Computed values

crystal; space group; case; method; remark; result; experiment
C10H2I2O2S2; P21/c; at 4.5 GPa; LDA; -; theoretical band gap 0.43 eV; -
Ba2SnBi2; Immm; -; r²SCAN; -; volume 38.4 Å³ per atom; -
GaMnSc; P4/nmm, no. 129; -; SevenNet-l3i5 (machine-learned potential); -; "elastic constant C44 34.23 GPa; Poisson's ratio (Hill average) 0.358"; -
CmPt2; Fd-3m, no. 227; +1% [111] uniaxial strain, lateral dimensions fixed; GGA-PBEsol; -; "mean distance to the nearest neighbour 2.856 Å; shortest distance from Pt to its first shell of neighbours 2.697 Å; longest distance from Pt to its first shell of neighbours 2.715 Å"; -
HfO2TiZr2; P1, no. 1; -; GGA-PBEsol; -; volume 14.6 Å³ per atom; -
Cd3PbS3Se; P4/mmm, no. 123; -; WC; -; density of states within about 0.2 eV of the Fermi level 0.149 states/eV per atom; -
HfS4V; I-4, no. 82; FM; r²SCAN; -; net moment 0.17 μB per atom; -
Al2BP2As; I-4m2; -; PET-OMat-S (machine-learned potential); -; volume 18.3 Å³ per atom; -
BaBi2Ca4P2Sr; I4mm, no. 107; -; PET-OMAD-S+D3(BJ) (machine-learned potential); -; energy of formation -0.98 eV per atom; -
Sc2V2O7; C2/m; no spin; r²SCAN; -; energy relative to the ferromagnetic start 419.9 meV per V atom; -
CdPb3SSe3; P4mm, no. 99; biaxially strained by -1% in the (001) plane; rSCAN; doubtful: the k-mesh, or the interpolation on it, may be too coarse; theoretical band gap 0.00 eV; -
AlC2InNb4; P-6m2, no. 187; -; PET-OMat-S (machine-learned potential); -; "shear modulus (Hill average) 97.71 GPa; Young's modulus (Hill average) 242.0 GPa; elastic constant C11 269.7 GPa; elastic constant C12 71.68 GPa; elastic constant C13 111.2 GPa; elastic constant C33 263.9 GPa"; -
beryllium monoxide; P42/mnm, no. 136; uniaxially strained by -3% along [100]; LDA; -; hole mass (harmonic mean over directions) 1.580 m_e; -
MgTe; F-43m; -3% uniaxial strain along [111]; TASK; -; theoretical band gap 4.13 eV; unstrained MgTe (F-43m): band gap 3.67 eV (2 K)
Pb3Cl4Br2; P-3m1; -; r2SCAN+rVV10; -; energy of formation -1.35 eV per atom; -
Lu6O12U; R-3, no. 148; -; r²SCAN; -; energy of formation -3.85 eV per atom; -
S7TeW4; P3m1, no. 156; -; GFN1-xTB (tight binding); doubtful; hole mass (harmonic mean over directions) 0.954 m_e; -
CuGeLa; P-6m2, no. 187; biaxially strained by -0.75% in the (0001) plane; HSE06; -; volume 22.0 Å³ per atom; -
BaO4PbSn; Cmc21, no. 36; -; GAM; -; volume 17.2 Å³ per atom; -
GeNi7; P-6m2, no. 187; (0001)-plane biaxial strain: +3.6%, cell clamped out of plane; HSE06; doubtful: the cell isn't fully relaxed; theoretical band gap 0.00 eV; -
Li2MgNa2Te4Zn; Cm, no. 8; uniaxially strained by +2.4% along [010]; r²SCAN; -; "hole mass (harmonic mean over directions) 0.589 m_e; energy relative to the unstrained cell 2.129 meV/atom; uniaxial stress, positive in tension 1.035 GPa"; -
S4V5; I4/m, no. 87; biaxially strained by -1.2% in the (100) plane; r²SCAN; -; "density of states within about 0.2 eV of the Fermi level 0.576 states/eV per atom; energy relative to the unstrained cell 3.264 meV/atom; mean in-plane stress, positive in tension -3.026 GPa"; -
F6KU; R-3, no. 148; -; HSE06; -; net moment 0.12 μB per atom; -
Ag3Mn; I4/mmm, no. 139; -; HSE06; not the ground state; theoretical band gap 0.00 eV; -